Calculated properties

crystal, symmetry, case, method, atomic volume [Å³/atom], expt.
trigonal PbGe7, P3m1, -, SevenNet-0 (machine-learned potential), 26.3, -
orthorhombic Mn2FeCo3Ni6, Pmm2, (001) in-plane biaxial strain of +0.8%, MACE-MPA-0 (machine-learned potential), 11.4, -
trigonal YGaN2, P3m1, -, vdW-DF-cx, 14.7, -
orthorhombic AlNbO4, Cmmm, (001) in-plane biaxial strain of +1%, PET-OMat-S (machine-learned potential), 10.9, -
orthorhombic TiTaO4, Cmmm, -, DFT (PBEsol), 11.1, -
monoclinic ordered Hf0.25Zr0.75Se2, C2/m, -, DFT (PBEsol), 24.8, -
hexagonal BaTiS3, P63/mmc, external pressure of 6 GPa, SevenNet-0 (machine-learned potential), 21.1, BaTiS3 (P63/mmc) at ambient pressure: volume = 22.92 Å³/atom (diffraction)
h-TiAl2, -, uniaxially strained by -1% along [010], EAM (force field), 16.6, unstrained TiAl2 (Cmmm): volume = 16.09 Å³/atom (diffraction)
rhombohedral InGaPSb, R3m, (0001) in-plane biaxial strain of -1.5%, DFT (PBEsol), 26.3, -
orthorhombic InBN2, Pmm2, -, rev-vdW-DF2, 12.5, -
trigonal W2N, P-31m, (0001) in-plane biaxial strain of +2%, DFT (PBE), 12.7, -
CdMg3SeTe3, P4/mmm, -, DFT (PBEsol), 24.9, -